We ran DD-PBE0 on orthorhombic GaAlB$_{2}$N$_{4}$ (Amm2, no. 38) ((001) plane strained biaxially by +1.6%, remaining dimensions unchanged) and found that its calculated smallest direct gap is 4.663 eV.

We ran mBEEF on rhombohedral KN$_{3}$ (R$\bar{3}$m, no. 166) and found that its hole effective mass m$_{h}$* harmonically averaged over directions is 2.462 m0.

When monoclinic BaSr$_{2}$NiO$_{4}$ (C2/c, no. 15) is calculated with HSE06, the density is 5.475 g cm⁻³, the mean nearest-neighbour distance is 2.214 Å, the a is 11.56 Å, the lattice constant b is 7.644 Å, the lattice constant c is 6.768 Å and the conventional unit-cell parameter β is 118.0 deg.

We ran PET-OMAD-S (machine-learned potential) on tetragonal KMg$_{4}$SbBi$_{2}$ (P4/mmm, no. 123) (remark: without LO-TO splitting) and found that its highest Γ-point phonon frequency is 258 cm-1.

When cubic Mg$_{2}$Si (Fm$\bar{3}$m, no. 225) ([001], [110] shear strain component = +4.5%) is calculated with HSE06, the calculated smallest direct gap is 2.271 eV. In experiments on unstrained Mg2Si (Fm-3m), the smallest direct gap is 2.17 eV.

We ran MS-PBEl on Mg4IrAgSn2 (P-6m2) and found that its cell volume per atom is 20.2 A^3/atom.

We ran HSE12s on tetragonal LaLu$_{2}$In (P4/mmm, no. 123) and found that its wavenumber of the lowest-lying optical phonon at the Brillouin zone centre (negative if imaginary) is 67.30 cm-1.

We ran r2SCAN on rock-salt ScS (Fm$\bar{3}$m, no. 225) (-0.75% axial strain in the [001] direction) and found that its density is 3.643 g cm⁻³, its mean nearest-neighbour distance is 2.585 Å, its shortest Sc–neighbor distance in the first coordination shell is 2.585 Å, its largest Sc–ligand distance in the first coordination shell is 2.606 Å and its mean transverse normal strain is 0.072 %. Measurements on unstrained ScS (Fm-3m) find a density of 3.66 g/cm³ (x-ray).

When Mn2InAl (P4/mmm) is calculated with rev-vdW-DF2, the density of states within about 0.2 eV of the Fermi energy is 0.437 states/eV per atom, the ⟨v$_{F}$⟩ is 4.129 10⁵ m/s, the spin polarization near the Fermi level is -21.94 % and the largest atomic spin magnetic moment is 2.431 Bohr magnetons.

When Rb2ZrCl6 (R-3) is calculated with HSE06+D3(BJ), the calculated smallest direct gap is 4.883 eV.

When PbSiO4 (Cmmm) is calculated with PBEsol, the heat of formation is -1.63 eV atom⁻¹.

When tetragonal Mg$_{2}$Sc$_{2}$Ni (I4/mmm, no. 139) (under biaxial strain of -2% in the (001) plane) is calculated with r2SCAN, the lattice strain perpendicular to the (001) planes is 3.608 %.

When Nb2VAu (P4/mmm) is calculated with PBEsol, the bulk modulus B is 193 GPa.

We ran GFN1-xTB (tight binding) on zinc-blende AlP (F$\bar{4}$3m, no. 216) (under biaxial strain of -3% in the (111) plane) and found that its E$_{strain}$ is 19.76 meV per atom and its mean in-plane stress σ$_{∥}$ (positive = tensile) is -5.199 GPa.

When tetragonal GaAl$_{2}$PAs$_{2}$ (I$\bar{4}$m2, no. 119) (+2% [001] uniaxial strain, lateral dimensions fixed) is calculated with PBEsol, the E$_{strain}$ is 2.964 meV per atom and the axial stress under uniaxial loading (tensile positive) is 2.223 GPa.

When hexagonal WTi$_{4}$C$_{5}$ (P$\bar{6}$m2, no. 187) is calculated with AM05, the density of states within about 0.2 eV of the Fermi energy is 0.424 states/eV per atom.

We ran DD-RSH-CAM on orthorhombic Na$_{4}$AgI$_{5}$ (Immm, no. 71) and found that its calculated E$_{gap}$ is 4.75 eV.

We ran MS2 on tetragonal Ti$_{2}$As (I4/mmm, no. 139) and found that its density of states within about 0.2 eV of the Fermi energy is 0.661 states/eV per atom.

We ran r2SCAN on tetragonal MnFe$_{2}$CuN (P4/mmm, no. 123) and found that its density is 7.203 g cm⁻³, its mean nearest-neighbour distance is 2.059 Å, its a is 3.765 Å, its lattice constant c is 3.971 Å and its average distance from the Fe site to its 2 nearest neighbors is 1.883 Å.

When orthorhombic La$_{5}$SbP$_{4}$ (Immm, no. 71) is calculated with MACE-MPA-0 (machine-learned potential), the bulk modulus B is 64 GPa.

When ScAlN2 (Pmmn) (+1.5% uniaxial strain along [100]) is calculated with rSCAN, the calculated E$_{gap}$ is 1.29 eV.

When orthorhombic Ag$_{8}$CuNi (Cmmm, no. 65) (under biaxial strain of +3% in the (001) plane) is calculated with HSE06, the mean in-plane stress σ$_{∥}$ (positive = tensile) is 2.243 GPa.

We ran r2SCAN on cubic RaHfO$_{3}$ (Pm$\bar{3}$m, no. 221) (remark: without LO-TO splitting) and found that its highest Γ-point phonon frequency is 475 cm-1.

We ran MACE-MPA-0 (machine-learned potential) on tetragonal Hf$_{3}$NbC$_{2}$N$_{2}$ (P4mm, no. 99) (remark: without LO-TO splitting) and found that its highest Γ-point phonon frequency is 573 cm-1.

When InAlP2 (P-4m2) (at 1.5 GPa) is calculated with DD-r2SCANH, the calculated smallest direct gap is 2.323 eV. When Al0.5In0.5P (alloy, F-43m) is measured, the smallest direct gap is 2.61 eV (film, 6e+17 carriers per cm³, p-type cladding layer in laser structure, photoreflectance).

We ran PBEsol on tetragonal Bi$_{2}$O$_{2}$Se (I4/mmm, no. 139) (+0.5% axial strain in the [100] direction) and found that its cell volume per atom is 18.3 A^3/atom. As measured, unstrained Bi2O2Se (I4/mmm) has a volume of 18.49 Å³/atom (diffraction).

We ran PBEsol on monoclinic LuGa$_{3}$SiGe$_{3}$O$_{14}$ (C2/m, no. 12) (remark: doubtful: the cell and its end members may not have kept one structure) and found that its mixing energy relative to Lu$_{4}$SiGe$_{3}$O$_{14}$ and Ga$_{4}$SiGe$_{3}$O$_{14}$ in the R$\bar{3}$m structure is -0.156 meV per atom.

We ran r2SCAN on orthorhombic AgTlS (Pnma, no. 62) and found that its cell volume per atom is 24.3 A^3/atom.

We ran PBEsol on Ru2Si (Fm-3m) and found that its density is 8.858 g cm⁻³, its mean nearest-neighbour distance is 2.411 Å, its a is 5.568 Å and its average distance from the Ru site to its 10 nearest neighbors is 2.635 Å. Experiment gives Ru2Si (orthorhombic, Pnma) a density of 9.75 g/cm³.

When rhombohedral Ba$_{4}$N$_{2}$HI (R$\bar{3}$m, no. 166) is calculated with r2SCAN+D3(BJ)-ATM, the static relative permittivity is 52.2.

When rhombohedral BeCd$_{3}$Te$_{3}$Se (R3m, no. 160) is calculated with MACE-MPA-0+D3(BJ) (machine-learned potential), the heat of formation is -0.36 eV atom⁻¹.

When hexagonal Rh$_{3}$In (P6$_{3}$/mmc, no. 194) is calculated with r2SCAN, the electrical resistivity at 300 K is 18.3 μΩ cm.